SrHg2In2 intermetallic [No. 139], Cd(In), substituted fraction x = 1/10; DFT-PBEsol; density of states N(E) averaged over approximately EF ± 0.4 eV 0.394 states/eV per atom
BaY2NiO5 (barium yttrium nickel oxide) [No. 71], (1 0 0) surface, 3.7 Å thick; HISS (remark: not the ground state); EA 1.39 eV
ordered Mg0.25Zn0.75Rh [No. 166], V(Zn)⁰ (site 2 of 2), 32-atom simulation cell; SOGGA11; density of states N(E) averaged over approximately EF ± 0.4 eV 0.948 states/eV per atom
LaCoGe3 (lanthanum cobalt germanide) [No. 107]; DFT-HSE06; theoretical electronic band gap 0.00 eV; vs experiment: band gap = 0 eV (a metal, no gap)
RuPt2Ni2Al5 intermetallic [No. 99], (1 1 0) surface, 4.2 Å thick; HSEsol+SOC; density of states N(E) averaged over approximately EF ± 0.2 eV 0.385 states/eV per atom
HgAg2GeSTe3 [No. 8], Br(S), substituted fraction x = 1/4; SevenNet-l3i5 (machine-learned potential); ΔE_sub -0.33 eV
Ta3Te5Se [No. 8]; HSE06+D3(BJ); E_f -0.55 eV per atom
Ir4CuAl5 intermetallic [No. 123], (1 1 0) surface, 8.4 Å thick; SevenNet-0 (machine-learned potential); surface energy γ 1.42 J m⁻²
Ru2Al3 intermetallic [No. 139]; optB88-vdW; density of states N(E) averaged over approximately EF ± 0.4 eV 0.322 states/eV per atom
Pt4NiCu4 intermetallic [No. 139], (0 0 1) surface, 7.3 Å thick; DFT (LDA) (remark: doubtful: it includes the strain energy of another functional's geometry); surface energy γ 2.59 J m⁻²
Ba2P7Br [P21/m]; SCAN; theoretical largest Eg near the Fermi energy 1.872 eV; theoretical ε(lowest unoccupied) − ε(highest occupied) 1.872 eV
Mg3CdS4 [P-43m]; DFT-PBEsol; theoretical electronic band gap 2.62 eV
Zr3Hf3CN5 [No. 25], V(N)⁰ (site 5 of 5), 24-atom simulation cell; optB88-vdW; density of states N(E) averaged over approximately EF ± 0.4 eV 0.290 states/eV per atom
La2NBi [No. 129], (1 0 0) surface, 11.9 Å thick; DFT-PBEsol; surface energy γ 0.90 J m⁻²
ordered InSbSe1.5Te1.5 [No. 1]; r2SCAN+D3(BJ); lattice parameter a 4.097 angstrom; unit cell dimension b 7.144 angstrom; cell length c 10.22 angstrom
CoPtNi2Al4 intermetallic [No. 99], (1 1 0) surface, 8.1 Å thick; DFT-r2SCAN; theoretical electronic band gap 0.00 eV
Ti3Cu4In [P4/mmm], neutral In vacancy, 32-atom cell; r2SCAN+D3(BJ)-ATM; density of states N(E) averaged over approximately EF ± 0.4 eV 0.714 states/eV per atom; spin polarization near the Fermi level 13.97 %; total spin moment per cell 9.369 μ_B; highest spin moment of any atom 0.978 μ_B
RuIr intermetallic [No. 164], (10-10) surface, 9.4 Å thick; DFT-PBEsol; surface energy γ 3.21 J m⁻²
GaAl3As3Sb [P3m1], (11-20) surface, 4.1 Å film; DFT-HSE06; theoretical direct band gap 2.563 eV
Sr2Pt2Pd2P3 [I-4m2]; PET-MAD-S 1.6 (machine-learned potential); volume 19.0 A^3/atom
Co3SiGe3 [Cm]; DFT-HSE06; E_f 0.08 eV per atom
VHg2Ga [P4/mmm]; DFT-PBEsol; bulk modulus B 117 GPa
Ag4CuIn [P4/mmm], (110) surface, 4.2 Å film; DFT-r2SCAN; theoretical electronic band gap 0.00 eV
Ta2Co3Ru [R-3m]; DFT-PBEsol; volumetric mass density 13.68 g/cm³; average nearest-neighbor distance 2.515 angstrom; lattice parameter a 4.739 angstrom; cell length c 11.97 angstrom; average nearest-neighbor distance around Co (CN = 6) 2.386 angstrom; average nearest-neighbor distance around Ru (CN = 6) 2.419 angstrom
Pd2AuZn intermetallic [No. 225], (1 1 0) surface, 8.8 Å thick; DFT-r2SCAN; average nearest-neighbor distance 2.655 angstrom; geometric slab thickness excluding atomic radii 7.118 angstrom; shortest interatomic distance 2.601 angstrom
Cu2NiSnO4 [P2/m], Cd substituting for Cu (site 1 of 2), 1 in 8; r2SCANh (remark: doubtful: the moment doesn't fit the electron count, so bands are partly filled on this k-mesh); theoretical largest Eg near the Fermi energy 1.024 eV; theoretical ε(lowest unoccupied) − ε(highest occupied) 0.000 eV; total spin moment per cell 8 μ_B; highest spin moment of any atom 1.716 μ_B
Nb3PtS8 (niobium platinum sulfide) [No. 164]; HSE06+D3(BJ); density of states N(E) averaged over approximately EF ± 0.4 eV 0.386 states/eV per atom; Voigt–Reuss–Hill shear modulus 32.43 GPa; Hill Young's modulus EH 80.81 GPa; elastic tensor component C11 141.6 GPa; elastic tensor component C12 38.29 GPa; elastic tensor component C13 26.84 GPa
SrAgVO4 [P21/m], neutral Sr vacancy, 28-atom cell; DFT-PBEsol; average outward movement of the atoms coordinating the defect site 0.396 angstrom; max. displacement of host atoms 1.107 angstrom
AmI2 [P21/c], (001) surface, 7.6 Å film; DFT-r2SCAN (remark: doubtful: it includes the strain energy of another functional's geometry); surface energy γ 0.29 J m⁻²
Fe5Ge3 [Im-3m]; DFT-r2SCAN (remark: doubtful); highest zone-center phonon frequency of the computed cell 264.2 cm⁻¹; atomic orbital magnetic moment (most magnetic element) 0.064 μ_B
Nb5Ru3 intermetallic [No. 123]; r2SCAN+rVV10; density of states N(E) averaged over approximately EF ± 0.4 eV 1.072 states/eV per atom
YCu3O4 [Pm-3n], neutral Cu vacancy, 32-atom cell; DFT-PBEsol (remark: doubtful: the average over energy may be far from the value at the Fermi level itself, and can even change the other way); density of states N(E) averaged over approximately EF ± 0.4 eV 0.380 states/eV per atom